DFT results

crystal  space group  functional  volume [Å³/atom]  experimental value
Al4CdSb4Te  R3m  DFT (r2SCAN)  30.5  -
ordered CdSe0.25S0.75  Pmn21  HSE06+D3  25.3  -
hcp Sc  P63/mmc  r2SCAN+rVV10  24.7  volume = 25.00 Å³/atom (diffraction)
Er8Eu7Te16V  R-3m  r2SCAN+rVV10  29.9  -
As24ReSb7Te48  Cm  r2SCAN+rVV10  31.0  -
CoDy2Si2  C2/m  DFT (r2SCAN)  18.7  volume = 18.75 Å³/atom (diffraction)
cryolite-type CuF6Na3  -  r2SCAN+rVV10  11.7  -
RhSiTe  Pbca  DFT (r2SCAN)  19.1  -